MACE-MPA-0 (machine-learned potential) gives Ba3Ru2O7 in I4/mmm (uniaxial [001] strain of -1%) a cell volume per atom of 14.9 Å³/atom.

Experimentally, unstrained K2SeBr6 (Fm-3m) has a volume of 30.91 Å³/atom (diffraction). DFT-PBEsol predicts that K2SeBr6 in Fm-3m ((001)-plane biaxial strain: +1%) has a cell volume per atom of 31.1 Å³/atom.

DFT-PBE predicts that InAlO3 in R3 has a cell volume per atom of 10.8 Å³/atom.

Experimentally, unstrained Si3N4 (P63/m) has a volume of 10.40 Å³/atom (295 K, diffraction). PBE+D3 gives β-Si3N4 ((0001)-plane biaxial strain: -0.8%) a cell volume per atom of 10.4 Å³/atom.

DFT-PBEsol predicts that Zn5S4Se in R3m has a cell volume per atom of 19.9 Å³/atom.

PET-OMat-S (machine-learned potential) predicts that In3GaAlSb5 in P1 (Cm order with 37% unlike pairs) has a cell volume per atom of 33.8 Å³/atom.

DFT-PBE gives Hf3ZrO8 in Amm2 a cell volume per atom of 11.4 Å³/atom.

When SiO2 (P6222) is measured, the volume is 13.23 Å³/atom (diffraction). BKS (force field) predicts that SiO2 in P6222 has a cell volume per atom of 13.8 Å³/atom.

rigid-ion Morse (force field) gives SnGe3O8 in C2/m ((001)-plane biaxial strain: -1%) a cell volume per atom of 9.9 Å³/atom.

DFT (LDA) gives Co4TiAl3 in Im-3m (remark: doubtful) a cell volume per atom of 11.2 Å³/atom.

PET-OMat-S (machine-learned potential) gives FeCo2Ni in P-6m2 a cell volume per atom of 10.8 Å³/atom.

DFT-PBEsol gives Hf2SnSiO8 in P-1 (-1% biaxial strain in the (010) plane) a cell volume per atom of 10.9 Å³/atom.

DFT-PBEsol gives GaHf2NbO8 in I-4 a cell volume per atom of 10.6 Å³/atom.

DFT-PBEsol gives HfZrS4 in P-4m2 a cell volume per atom of 19.9 Å³/atom.

vdW-DF-C09 predicts that BaSrZrTiO6 in Pmm2 has a cell volume per atom of 13.4 Å³/atom.

In the lab, unstrained BaTiO3 (Amm2) shows a volume of 12.85 Å³/atom (diffraction). rigid-ion Morse (force field) gives BaTiO3 in Amm2 (+0.75% uniaxial strain along [001]) (remark: doubtful) a cell volume per atom of 12.9 Å³/atom.